Simulation summary

PET-OMat-S (machine-learned potential) predicts that the (110) surface of Ca3BN3 (P4/mmm) (10.1 Å film) has a specific surface energy of 0.57 J/m². r²SCAN gives a (110) slab of Mg₂AgZn (Fm-3m, #225) (7.0-Å-thick slab) a density of states within about 0.2 eV of the Fermi energy of 0.380 states/eV per atom. PBEsol predicts that ScInGa2O6 (R3) has a static k value of 16.2. PBE gives a (110) slab of MgZnO₂ (P4/mmm, #123) (6.4-Å-thick slab) a mean nearest-neighbour distance of 2.131 angstrom, a height difference between the highest and lowest nuclei in the film of 4.410 angstrom and a minimum nearest-neighbour distance of 2.099 angstrom. PBE predicts that Li₂MgBi (P4/mmm, #123) (remark: doubtful: the cell and its end members may not have kept one structure) has an energy relative to the composition-weighted average of LiBi and LiMg in their P4/mmm forms of -126.4 meV per atom. r²SCAN gives a (10-10) slab of Sc₅AlN₆ (P31m, #157) (5.4-Å-thick slab) (remark: doubtful: it includes the strain energy of another functional's geometry) a specific surface energy of 1.57 J/m². PBEsol predicts that neutral Se on the S site (Se(S)) in Zn₂SSe (P-4m2, #115) (32-atom supercell at -0.8% (001) epitaxial strain) has an average displacement of first-nearest-neighbor atoms away from the defect site of 0.091 angstrom and a largest atomic shift in the host crystal of 0.091 angstrom. r2SCAN+rVV10 gives neutral Sn on the Ge site (Sn(Ge)) in SnGeO₂ (P4/nmm, #129) (32-atom supercell, elemental reference states) an E_f of -0.56 eV. PET-OMAD-S+D3(BJ) (machine-learned potential) gives a (11-20) slab of B₃As₂Sb (P3m1, #156) (3.5-Å-thick slab) a specific surface energy of 1.44 J/m². PBEsol gives Na4MoWO8 (F-43m) (remark: doubtful) a me* of 7.11 m_0. PBEsol predicts that a two-dimensional crystal of In₂SeS has an electron affinity of 4.41 eV. SevenNet-0 (machine-learned potential) gives a (11-20) slab of Ga₂AlSbAs₂ (P3m1, #156) (4.1-Å-thick slab) a specific surface energy of 0.36 J/m². PBE gives HfZrSi₂O₈ (I-4m2, #119) a calculated width of the largest electronic gap close to EF of 4.676 eV and a calculated energy of the lowest unoccupied state relative to the highest occupied state of 4.676 eV. PBEsol gives the (100) surface of Ga2Al3P2As3 (Imm2) (8.0 Å film) (remark: doubtful: it includes the strain energy of another functional's geometry) a specific surface energy of 0.82 J/m². PBEsol predicts that a neutral vacancy on the As sublattice (V(As)) in In₃GaP₃As (R3m, #160) (cell size N_atoms = 32) has an average displacement of first-nearest-neighbor atoms away from the defect site of -0.218 angstrom and a largest atomic shift in the host crystal of 0.304 angstrom. PBE predicts that a (001) slab of PbSeO₃ (lead selenite) (P2₁/m, #11) (6.4-Å-thick slab) has an ionization potential (IP) of 5.98 eV. PBE predicts that 1H-CaAlSi (P-6m2, #187) has a V/N of 22.4 A^3/atom. As measured, undoped CsI3 (Pnma) has a band gap of 1.79 eV (single crystal). PBE predicts that substitutional Ba on the Cs site (Ba(Cs)) in CsI₃ (cesium triiodide) (Pnma, #62) (dopant: Ba, 25%) has a calculated width of the largest electronic gap close to EF of 2.039 eV and a calculated energy of the lowest unoccupied state relative to the highest occupied state of 0.480 eV. PBEsol predicts that Sc₃Ga₂N₅ (I4/mmm, #139) has a V/N of 10.6 A^3/atom. r²SCAN gives a neutral B interstitial in C15 ZrZn2 (Fd-3m) (24-atom cell) a largest atomic shift in the host crystal of 0.571 angstrom. r2SCAN+rVV10 predicts that the (100) surface of LaFeSi (P4/nmm) (6.1 Å film) has a total magnetic moment per atom of 0.54 μ_B/atom. PET-OMAD-S+D3(BJ) (machine-learned potential) predicts that AsP (R3m, #160) has a bulk modulus of 78 GPa. PW91 gives substitutional Sb on the Sn site (Sb(Sn)) in SiSn (Pmma, #51) (substitution level 1/16) a density of states within about 0.4 eV of the Fermi energy of 0.166 states/eV per atom. Experimentally, bulk CrBr3 (R-3) has an optical gap of 1.48 eV (1.6 K, photoluminescence). LDA gives a two-dimensional crystal of CrBr₃ (chromium tribromide) (R-3, #148) (1L) a calculated VBM–CBM gap of 1.44 eV.